DFT results

Crystal	Symmetry	System	measured	Functional	Remark	Result
VBa6SiO10	No. 121	-	-	MACE-MPA-0 (machine-learned potential)	-	lowest optical phonon frequency at Γ (imaginary shown as negative) -59.68 cm^-1
Ge5Si3	No. 156	+1.5% (0001) biaxial strain, out-of-plane dimension fixed	-	PET-MAD-S 1.6 (machine-learned potential)	-	lowest optical phonon frequency at Γ (imaginary shown as negative) 58.49 cm^-1
CrAgCs2Cl6	No. 164	-	-	PET-OMat-S (machine-learned potential)	-	lowest optical phonon frequency at Γ (imaginary shown as negative) 36.71 cm^-1
InAsO4	No. 152	-	-	MACE-MPA-0 (machine-learned potential)	-	lowest optical phonon frequency at Γ (imaginary shown as negative) 30.26 cm^-1
wurtzite InN	P63mc	+1.5% biaxial strain in the (0001) plane	-	PBE+D3	-	lowest optical phonon frequency at Γ (imaginary shown as negative) 84.68 cm^-1
Cu3AgRh2	No. 6	-	-	MACE-MPA-0 (machine-learned potential)	-	lowest optical phonon frequency at Γ (imaginary shown as negative) 70.42 cm^-1
1T-PtSe2	-	(0001) in-plane biaxial strain of +1%	-	vdW-DF-cx	-	lowest optical phonon frequency at Γ (imaginary shown as negative) 160.2 cm^-1
Ga3As2Sb	No. 44	-	-	DFT (r2SCAN)	-	lowest optical phonon frequency at Γ (imaginary shown as negative) 65.46 cm^-1
Ga3P2As	No. 156	uniaxially strained by +1.5% along [0001]	-	DFT (LDA)	-	lowest optical phonon frequency at Γ (imaginary shown as negative) 63.85 cm^-1
Hf2Se3S3	-	two-dimensional structure	-	DFT (PBE)	-	lowest optical phonon frequency at Γ (imaginary shown as negative) 21.19 cm^-1
ScGaIn2As4	No. 156	-	-	MACE-MPA-0+D3(BJ) (machine-learned potential)	-	lowest optical phonon frequency at Γ (imaginary shown as negative) 27.10 cm^-1
TaVTe4	No. 10	-	-	PET-OMat-S (machine-learned potential)	doubtful: it relaxed to a cell whose proportions differ from the given one's by over 8%	lowest optical phonon frequency at Γ (imaginary shown as negative) 57.73 cm^-1
ZnCdCl4	No. 82	-	-	PET-MAD-S 1.6 (machine-learned potential)	-	lowest optical phonon frequency at Γ (imaginary shown as negative) 54.85 cm^-1
SnPbO2	No. 99	-	-	DFT (LDA)	-	lowest optical phonon frequency at Γ (imaginary shown as negative) 104.7 cm^-1
FeNbSb half-Heusler	-	-	-	MACE-MPA-0+D3(BJ) (machine-learned potential)	-	lowest optical phonon frequency at Γ (imaginary shown as negative) 198.1 cm^-1
Ga6P5As	No. 156	shear strain of +4.5% between the [0001] and [1-100] directions	-	DFT (r2SCAN)	-	lowest optical phonon frequency at Γ (imaginary shown as negative) 47.18 cm^-1; relative permittivity ε_r (electronic contribution, averaged over directions) 9.498; directionally averaged long-wavelength refractive index 3.082
rocksalt NdS	-	+2.4% [001] uniaxial strain, lateral dimensions fixed	-	DFT (PBE)	-	lowest optical phonon frequency at Γ (imaginary shown as negative) 211.2 cm^-1
Al3PAs2	I-4m2	-	-	DFT (PBE)	-	lowest optical phonon frequency at Γ (imaginary shown as negative) 92.43 cm^-1; relative permittivity ε_r (electronic contribution, averaged over directions) 9.065; directionally averaged long-wavelength refractive index 3.011
Sn2SSe	No. 166	-1.5% (11-20) biaxial strain, out-of-plane dimension fixed	-	DFT (PBEsol)	-	lowest optical phonon frequency at Γ (imaginary shown as negative) 53.66 cm^-1
HfTi2Ta2N5	R3m	-	-	MACE-MPA-0 (machine-learned potential)	-	lowest optical phonon frequency at Γ (imaginary shown as negative) 24.65 cm^-1
AsPS3	C2/m	on the lattice of AsPSe3	-	optB88-vdW	-	lowest optical phonon frequency at Γ (imaginary shown as negative) -167.7 cm^-1
ZnPtAg2	No. 123	-	-	SevenNet-l3i5 (machine-learned potential)	doubtful: it relaxed to a cell whose proportions differ from the given one's by over 8%	lowest optical phonon frequency at Γ (imaginary shown as negative) 93.22 cm^-1
SiGe	No. 156	under 2 GPa pressure	-	Tersoff (force field)	-	lowest optical phonon frequency at Γ (imaginary shown as negative) 104.2 cm^-1
Na2MoO4	Fd-3m	-1% uniaxial strain along [001]	unstrained Na2MoO4 (Fd-3m): refractive index = 1.714 (powder, at 589 nm, grain immersion)	DFT (r2SCAN)	-	lowest optical phonon frequency at Γ (imaginary shown as negative) 121.3 cm^-1; relative permittivity ε_r (electronic contribution, averaged over directions) 2.813; directionally averaged long-wavelength refractive index 1.677; birefringence n_∥ − n_⊥ relative to the optic axis -0.006
rhombohedral AlLaO3	No. 167	uniaxially strained by +0.75% along [11-20]	-	DFT (PBEsol)	-	lowest optical phonon frequency at Γ (imaginary shown as negative) 46.89 cm^-1
In2Cd3	No. 164	-	-	PET-OMAD-S (machine-learned potential)	-	lowest optical phonon frequency at Γ (imaginary shown as negative) 52.67 cm^-1
MnIrS4	No. 14	-	-	MACE-MPA-0 (machine-learned potential)	-	lowest optical phonon frequency at Γ (imaginary shown as negative) 124.5 cm^-1
SnNi2Au	No. 38	-	-	MACE-MPA-0 (machine-learned potential)	-	lowest optical phonon frequency at Γ (imaginary shown as negative) 39.34 cm^-1
SbAlPAs	No. 25	-	-	DFT (PBEsol)	-	lowest optical phonon frequency at Γ (imaginary shown as negative) 85.00 cm^-1
ZrRu3N4	No. 12	-	-	PET-MAD-S 1.6 (machine-learned potential)	-	lowest optical phonon frequency at Γ (imaginary shown as negative) -186.1 cm^-1
AlGaIn4As6	No. 156	-	-	PET-MAD-S 1.6 (machine-learned potential)	-	lowest optical phonon frequency at Γ (imaginary shown as negative) 30.82 cm^-1
Ni6SiS2	I4mm	-	-	PET-OMat-S (machine-learned potential)	-	lowest optical phonon frequency at Γ (imaginary shown as negative) 53.29 cm^-1